First-principles data

Experiment gives undoped SrSe (NaCl type, Fm-3m) a band gap of 3.81 eV (single crystal, 2 K, indirect, X conduction band to Γ valence band). We ran r²SCAN on S_Se in rock-salt strontium selenide (1 in 16) and found that its calculated largest gap near E_F is 2.660 eV and its calculated highest occupied to lowest unoccupied eigenvalue gap is 2.660 eV.

When neutral Cd_Sc in ScCdAlO4 (R3m) (28-atom cell) is calculated with HSE06, the calculated largest gap near E_F is 2.921 eV, the calculated highest occupied to lowest unoccupied eigenvalue gap is 0.218 eV, the M_tot per cell is 1 Bohr magnetons and the highest spin magnetic moment among all atomic sites is 0.167 Bohr magnetons.

In experiments on BiI (C2/m), the band gap is 0.12 eV (at 316 K, by angle-resolved photoemission, on a single crystal). When beta-bismuth monoiodide is calculated with HSE03, the calculated largest gap near E_F is 0.873 eV and the calculated highest occupied to lowest unoccupied eigenvalue gap is 0.873 eV.

In experiments on undoped SiC (4H polytype, P63mc), the band gap is 3.26 eV. We ran r²SCAN on neutral V_C (site 1 of 2) in 4H-silicon carbide (72-atom cell) and found that its calculated largest gap near E_F is 1.425 eV and its calculated highest occupied to lowest unoccupied eigenvalue gap is 0.000 eV.

When SnO2 (P42/mnm) is measured, the band gap is 3.6 eV (n-type). We ran PBE on Pd_Sn in anatase-type stannic oxide (1 in 10) and found that its calculated largest gap near E_F is 1.143 eV and its calculated highest occupied to lowest unoccupied eigenvalue gap is 1.143 eV.

When Ga_C in CSiO4 (I4_1md) (12.5% Ga) is calculated with HSE06@PBE, the calculated largest gap near E_F is 4.087 eV, the calculated highest occupied to lowest unoccupied eigenvalue gap is 0.734 eV, the M_tot per cell is 1 Bohr magnetons and the highest spin magnetic moment among all atomic sites is 0.252 Bohr magnetons.

When a 2D sheet of BiSbTe3 is calculated with HSE06, the calculated largest gap near E_F is 1.127 eV and the calculated highest occupied to lowest unoccupied eigenvalue gap is 1.127 eV.

Experiment gives undoped Ga2PAs (alloy, F-43m) a band gap of 2.0 eV (300 K). When a neutral As-on-P antisite (site 2 of 2) in Ga2PAs (P2) (32-atom cell) is calculated with HSE06@PBE, the calculated largest gap near E_F is 1.944 eV and the calculated highest occupied to lowest unoccupied eigenvalue gap is 1.944 eV.

Experimentally, Gd2O3 (Ia-3) has a band gap of 5.5 eV. When cubic gadolinia is calculated with HSE06, the calculated largest gap near E_F is 5.070 eV, the calculated highest occupied to lowest unoccupied eigenvalue gap is 5.070 eV and the highest spin magnetic moment among all atomic sites is 6.870 Bohr magnetons.

When AlBN2 (R3m) is calculated with HSEsol, the calculated largest gap near E_F is 4.111 eV and the calculated highest occupied to lowest unoccupied eigenvalue gap is 4.111 eV.

When HfSSe (R3m) is calculated with HSE03, the calculated largest gap near E_F is 0.863 eV and the calculated highest occupied to lowest unoccupied eigenvalue gap is 0.863 eV.

Measurements on undoped AgCuS (room-temperature orthorhombic (beta), Cmc21) find a band gap of 0.9 eV (optical diffuse reflectance). We ran HSEsol on a neutral S-on-Ag antisite in AgCuS (Cmcm) (24-atom cell) (remark: doubtful) and found that its calculated largest gap near E_F is 0.472 eV, its M_tot per cell is 0.000 Bohr magnetons and its highest spin magnetic moment among all atomic sites is 0.000 Bohr magnetons.

When In4Se3S (P3m1) is calculated with HSE06@PBE, the calculated largest gap near E_F is 1.164 eV and the calculated highest occupied to lowest unoccupied eigenvalue gap is 1.164 eV.

We ran r2SCAN+D3(BJ) on SnGeSi2O8 (C2) and found that its calculated largest gap near E_F is 4.166 eV and its calculated highest occupied to lowest unoccupied eigenvalue gap is 4.166 eV.

Experiment gives Si0.5Ge0.5 (alloy, amorphous) an optical gap of 1.43 eV (film, hydrogenated a-Si,Ge:H, about 50 at.% Ge, magnetron sputtered, Tauc plot). We ran B3LYP on SiGe (P1) (remark: doubtful: the step to a band edge, which was taken from another method's bands, may not hold here) and found that its calculated largest gap near E_F is 1.597 eV and its calculated highest occupied to lowest unoccupied eigenvalue gap is 1.597 eV.

When B3Al3P5As (Pmm2) is calculated with B3LYP, the calculated largest gap near E_F is 2.161 eV and the calculated highest occupied to lowest unoccupied eigenvalue gap is 2.161 eV.